Calculated properties

BiInSe3, nanosheet, +0.8% biaxial strain in its plane | GGA-PBE (remark: doubtful) | VBM depth below vacuum: 6.13 eV
cubic Sr2ZrFeO6 (Fm-3m), -0.8% uniaxial strain along [110] | MACE-MPA-0 (machine-learned potential) | strain energy Es: 0.404 meV/atom | uniaxial stress (+ tensile, − compressive): -1.238 GPa
monoclinic Cd2Mn3O8 (C2/m), +3% biaxial strain in the (010) plane | PET-OMat-S (machine-learned potential) | average volume per atom: 12.4 Å^3/atom; vs measured: unstrained Cd2Mn3O8 (C2/m): volume = 11.22 Å³/atom (diffraction)
monoclinic In4Sb3I3 (P2/m), -0.75% biaxial strain in the (001) plane | WC | total density of states (TDOS) at EF: 0.350 states/eV per atom | strain energy Es: 0.460 meV/atom | mean in-plane stress σ∥ (positive = tensile): -0.348 GPa
monoclinic ordered WTe1.75S0.25 (Cm) | rev-vdW-DF2 | formation energy: -0.15 eV/atom
orthorhombic ordered Ta0.5Nb0.5N (Pmm2) | PET-MAD-S 1.6 (machine-learned potential) | formation energy: -1.37 eV/atom
TaSe2 (P63/mmc) | rev-vdW-DF2 | lowest optical phonon frequency at Γ (imaginary shown as negative): 17.26 cm-1
hexagonal Ta2NbN3 (P-62m), -1.5% biaxial strain in the (0001) plane | AM05 | density of states within about 0.4 eV of the Fermi energy: 0.073 states/eV per atom
Mg2ZnO3 (P-3m1), +1.6% uniaxial strain along [0001], other dimensions held | r²SCAN | electron effective mass m*: 0.33 m_0
3R-molybdenum disulfide, +2% uniaxial strain along [0001] | PBE+D3(BJ) | mean transverse normal strain: -0.092 %
tetragonal CuInSn2P4 (I-4) | SCAN (remark: doubtful: it includes the strain energy of another functional's geometry) | formation energy: -0.14 eV/atom
tetragonal cupric oxide (CuO) (P42/mmc), -2.4% biaxial strain in the (001) plane | WC | calculated bandgap energy: 0.00 eV
Rb3Na2Br5 (I4/mmm), at 6 GPa | GGA-PBE | relative volume variation: -22.66 %
rhombohedral ordered LiTa0.5Nb0.5O3 (R-3), at 4 GPa | GGA-PBE | calculated bandgap energy: 2.94 eV
TiMo3C4 (C2/m), +1% biaxial strain in the (001) plane | WC | density of states within about 0.2 eV of the Fermi energy: 0.435 states/eV per atom
monoclinic Sc4YN5 (C2/m) | GGA-PBE | ρ: 4.626 g/cm3 | mean nearest-neighbour (NN) spacing: 2.236 Å | cell length a: 10.78 Å | b-axis length: 3.250 Å | cell parameter along the c axis: 7.974 Å | interaxial angle β in the conventional cell: 119.5 deg
tetragonal bismuth oxyselenide (Bi2O2Se) (I4/mmm) | HSE06@PBE | calculated Eg^dir: 2.245 eV
NaBa6Sc (P-6m2) | PET-MAD-S 1.6 (machine-learned potential) | average volume per atom: 52.0 Å^3/atom
hexagonal ordered Sc0.5In0.5N (P-6m2) | GGA-PBEsol | cell length a: 3.723 Å | cell parameter along the c axis: 4.646 Å | ρ: 5.592 g/cm3 | mean nearest-neighbour (NN) spacing: 2.149 Å | shortest In nearest-neighbour distance: 2.149 Å | largest In–ligand distance in the first coordination shell: 2.323 Å
tetragonal IrPtAgAl (P4mm), on the lattice of CoPtAgAl | GGA-PBE | calculated bandgap energy: 0.00 eV
trigonal ScGa2N3 (P3m1) | HSE | calculated Eg^dir: 3.073 eV
hexagonal InScS3 (P63/mmc) | GGA-PBEsol | lowest optical phonon frequency at Γ (imaginary shown as negative): 41.91 cm-1
trigonal ordered Ti1.5Hf1.5C2Si (P3m1) | SevenNet-l3i5 (machine-learned potential) | average volume per atom: 13.4 Å^3/atom
δ-niobium nitride | GGA-PBE | average volume per atom: 10.9 Å^3/atom; vs measured: volume = 10.57 Å³/atom (diffraction)
hexagonal SiC7 (P-6m2) | PBE+D3(BJ) | cell length a: 2.659 Å | cell parameter along the c axis: 13.44 Å | ρ: 2.263 g/cm3 | mean nearest-neighbour (NN) spacing: 1.535 Å
zinc-blende gallium nitride (F-43m), on the lattice of AlN | GGA-PBE | ⟨ε∞⟩: 5.546 | n∞ (orientational average): 2.355 | optical birefringence (extraordinary minus ordinary): 0.000; vs measured: unstrained GaN (zinc blende, F-43m): electronic permittivity = 5.35 (single crystal, 300 K); unstrained GaN (zincblende, F-43m): refractive index = 2.3 (at 1550 nm)
cubic iron (Fe) (Im-3m), started as bcc | GGA-PBEsol | magnetic moment per atom: 2.12 μ_B/atom; vs measured: saturation moment per atom = 2.2 μB (bcc)
rhombohedral ZnCdGaSc3O8 (R3m) | AM05 (remark: doubtful) | harmonic mean of the directional hole effective masses: 1.629 m_0
hexagonal magnesium germanium nitride (MgGeN2) (P-6m2) | PET-OMat-S (machine-learned potential) | bulk modulus B: 139 GPa
tetragonal nickel oxide (NiO) (P4/nmm) | rVV10 | bulk modulus B: 87 GPa; vs measured: NiO (bunsenite, periclase group, Fm-3m): bulk modulus = 195 GPa (adiabatic, from compression data, Birch-Murnaghan fit)
hexagonal ordered InTe0.5Se0.5 (P-6m2), +3% biaxial strain in the (0001) plane | HSE | calculated Eg^dir: 0.158 eV
trigonal MnCoAsBr (P3m1), at 4 GPa | PW91 | density of states within about 0.2 eV of the Fermi energy: 0.660 states/eV per atom | Fermi velocity averaged over the Fermi surface: 2.315 10⁵ m/s | spin polarisation near the Fermi level: -23.22 % | maximum local spin moment: 2.774 μB